Computed values

Compound  Space group  Case  lab value  Method  Remark  Result
akimotoite (magnesium metasilicate)  R-3  Au_Si center, with 12.5% gold  undoped MgSiO3 (enstatite, Pbca): band gap = 8.8 eV (300 K, normal-incidence specular reflectance)  HSE06  -  calculated largest spacing between adjacent energy levels near the Fermi level 2.912 eV; calculated ε(lowest unoccupied) − ε(highest occupied) 2.223 eV; total spin magnetic moment of the cell 1 Bohr magnetons; highest spin magnetic moment among all atomic sites 0.390 Bohr magnetons
Si6CGe5  P1  neutral C-on-Ge antisite (site 3 of 3), 36-atom cell  -  optB88-vdW  -  calculated largest spacing between adjacent energy levels near the Fermi level 0.605 eV; calculated ε(lowest unoccupied) − ε(highest occupied) 0.605 eV
orthorhombic BeZn₃O₄  Pmn2₁  Cd_Zn center (site 2 of 2), 1 out of 12  -  HSE06  -  calculated largest spacing between adjacent energy levels near the Fermi level 3.253 eV; calculated ε(lowest unoccupied) − ε(highest occupied) 3.253 eV
tetragonal BiGaO₂S  P4mm  -  -  DD-PBE0  -  calculated largest spacing between adjacent energy levels near the Fermi level 2.320 eV; calculated ε(lowest unoccupied) − ε(highest occupied) 2.320 eV
tetragonal cadmium germanium nitride  I-42d  Ga_Cd center, 1 out of 10  -  LDA  -  calculated largest spacing between adjacent energy levels near the Fermi level 0.821 eV; calculated ε(lowest unoccupied) − ε(highest occupied) 0.000 eV
triclinic ZnFePO₅  P-1  neutral Fe_Zn center, supercell of 32 atoms  -  HSE06  doubtful  calculated largest spacing between adjacent energy levels near the Fermi level 1.693 eV
triclinic In₄AlP₂As₃  P1  neutral Al_As center (next to 2 Al and 2 In), supercell of 30 atoms  -  HSE06  doubtful  calculated largest spacing between adjacent energy levels near the Fermi level 0.501 eV
cubic magnesium oxide  Fm-3m  Te_Mg center, 1 out of 27  undoped MgO (Fm-3m): band gap = 7.77 eV (reflectance)  DD-RSH-CAM  -  calculated largest spacing between adjacent energy levels near the Fermi level 4.400 eV; calculated ε(lowest unoccupied) − ε(highest occupied) 4.400 eV
β-lutetium pyrosilicate  -  H_O center (site 3 of 3), 1 out of 28  undoped Lu2Si2O7 (C2/m): optical gap = 7.15 eV (10 K, exciton peak in synchrotron VUV luminescence excitation)  HSE06  -  calculated largest spacing between adjacent energy levels near the Fermi level 3.642 eV; calculated ε(lowest unoccupied) − ε(highest occupied) 2.053 eV; total spin magnetic moment of the cell 1 Bohr magnetons; highest spin magnetic moment among all atomic sites 0.097 Bohr magnetons
monoclinic La₂TaNbO₈  C2  As_O center (site 1 of 4), 1 out of 16  -  N12-SX  doubtful  calculated largest spacing between adjacent energy levels near the Fermi level 1.635 eV
orthorhombic Cu₂HgSiS₄  Pmn2₁  -  -  RS-DDH  -  calculated largest spacing between adjacent energy levels near the Fermi level 1.365 eV; calculated ε(lowest unoccupied) − ε(highest occupied) 1.365 eV
In4Al2P3As3  Pmm2  -  -  PBE0  -  calculated largest spacing between adjacent energy levels near the Fermi level 2.057 eV; calculated ε(lowest unoccupied) − ε(highest occupied) 2.057 eV